Computed values

- tetragonal La2PTe [P4/mmm]: WC average volume per atom 29.8 Å3/atom
- CsKH2Br4 [I422]: LDA average volume per atom 28.1 Å3/atom
- tetragonal Sn2ZnHgSb4 [I-4]: LDA average volume per atom 31.6 Å3/atom
- rhombohedral Ga4InP4Sb [R3m]: PET-MAD-S 1.6 (machine-learned potential) average volume per atom 22.9 Å3/atom
- orthorhombic KRbSe [Pnma]: mBEEF average volume per atom 37.0 Å3/atom
- tetragonal ordered Si0.125Ge0.875 [P-4m2], -2% axial strain in the [110] direction: PET-OMAD-S (machine-learned potential) average volume per atom 22.2 Å3/atom
- monoclinic InSbS [P2_1/m]: r²SCAN average volume per atom 28.6 Å3/atom
- AlTa3C2 MAX phase, +1% axial strain in the [1-100] direction: PET-OMAD-S (machine-learned potential) average volume per atom 13.1 Å3/atom [lab value: unstrained AlTa3C2 (P63/mmc): volume = 13.32 Å³/atom (293 K, diffraction)]
- TiMoN [P4/nmm]: r2SCAN+rVV10 average volume per atom 11.7 Å3/atom
- hexagonal platinum disulphide [P6_3mc], ε_biax = +1.6% in the (0001) plane: LDA average volume per atom 18.4 Å3/atom [lab value: unstrained PtS2 (P-3m1): volume = 18.26 Å³/atom (diffraction)]
- TiMo6 [R-3m]: HSE average volume per atom 15.4 Å3/atom
- rhombohedral ordered InTe0.5Se0.5 [R3m]: rev-vdW-DF2 average volume per atom 33.0 Å3/atom
- rhombohedral MoNbVP3 [R3], ε_biax = +0.8% in the (0001) plane: HSE average volume per atom 14.4 Å3/atom
- C40 TiSi2 [P6222]: HISS average volume per atom 13.7 Å3/atom [lab value: TiSi2 (Fddd): volume = 14.14 Å³/atom (diffraction)]
- In4GaP4As [I-4m2], at 2 GPa: PET-OMat-S (machine-learned potential) average volume per atom 25.0 Å3/atom
- tetragonal Zn4MgSSe4 [I-4m2], +1% axial strain in the [001] direction: LDA average volume per atom 22.4 Å3/atom
- monoclinic GaInMg2Li2O6 [C2]: GGA-PBEsol average volume per atom 9.6 Å3/atom
- cubic OsNbP [F-43m]: MACE-MPA-0 (machine-learned potential) average volume per atom 17.3 Å3/atom
- MgLu2Ag [Fm-3m]: GGA-PBEsol average volume per atom 23.0 Å3/atom
- monoclinic Ag3ScAs2O8 [C2/m], pressurized to 4 GPa: r²SCAN average volume per atom 12.9 Å3/atom
- tetragonal ordered Sc0.2Al0.8N [I4/m]: HSE average volume per atom 8.9 Å3/atom
- 4H hexagonal metallic silver: HISS average volume per atom 17.8 Å3/atom [lab value: volume = 18.04 Å³/atom (diffraction)]
- CsGeSbI6 [P312], at 2 GPa: PBE0 average volume per atom 43.0 Å3/atom
- tetragonal InTa2 [I4/mmm]: HSE average volume per atom 19.1 Å3/atom